Q: What does DFT-LDA give for Sc5GaN6 [#187]?
A: The volume is 12.4 Å³ per atom.

Q: What does rigid-ion Morse (force field) give for SrCaTiSnO6 [#82]?
A: The volume is 12.3 Å³ per atom.

Task: estimate the DFT (PBEsol) result for CdSnSbCl [Amm2].
Answer: volume 25.3 Å³ per atom

Q: What does DFT (PBE) give for SnMoO5 [#38]?
A: The volume is 14.7 Å³ per atom.

Task: estimate the rigid-ion Morse (force field) result for GeSiO4 [#5] (+4.5% biaxial strain parallel to (001)).
Answer: volume 19.6 Å³ per atom

Task: estimate the rev-vdW-DF2 result for BN [#187] (+1% biaxial strain parallel to (0001)).
Answer: volume 9.0 Å³ per atom
In experiments on unstrained BN (F-43m), the volume is 5.91 Å³/atom (diffraction).

Q: What does LAK give for body-centered cubic Mo?
A: The volume is 16.3 Å³ per atom.
In the lab, it shows a volume of 15.57 Å³/atom (diffraction).

Task: estimate the PET-OMat-S (machine-learned potential) result for Li3TaO4 [Pmn21] (+1% uniaxial strain along [001]).
Answer: volume 11.7 Å³ per atom
Experimentally, unstrained Li3TaO4 (C2/c) has a volume of 9.43 Å³/atom (293 K, diffraction).

Task: estimate the DFT (PBE) result for AuGaBi2 [#156].
Answer: volume 33.1 Å³ per atom

Q: What does PET-MAD-S 1.6+D3(BJ) (machine-learned potential) give for Mg5Zn3Se6Te2 [#1] (P1 chemical order, 54% hetero-pairs)?
A: The volume is 26.1 Å³ per atom.

Q: What does DFT (PBE) give for β-brass (CuZn) [#221] (at a pressure of 5 GPa)?
A: The volume is 12.5 Å³ per atom.
When CuZn (Pm-3m) at ambient pressure is measured, the volume is 12.77 Å³/atom (diffraction).

Task: estimate the DFT (PBE) result for SnSi3 [#42].
Answer: volume 25.2 Å³ per atom

Task: estimate the PET-MAD-S 1.6 (machine-learned potential) result for Cu2AlGaS4 [#82].
Answer: volume 18.5 Å³ per atom

Task: estimate the rigid-ion Morse (force field) result for MgZnO2 [#187].
Answer: volume 11.0 Å³ per atom

Q: What does PET-OMAD-S (machine-learned potential) give for V6AsN2 [#149]?
A: The volume is 12.0 Å³ per atom.

Q: What does CHGNet 0.3.0 (machine-learned potential) give for CuTlF4 [#65] (at a pressure of 1 GPa) (remark: doubtful: it relaxed to a cell whose proportions differ from the given one's by over 8%)?
A: The volume is 15.0 Å³ per atom.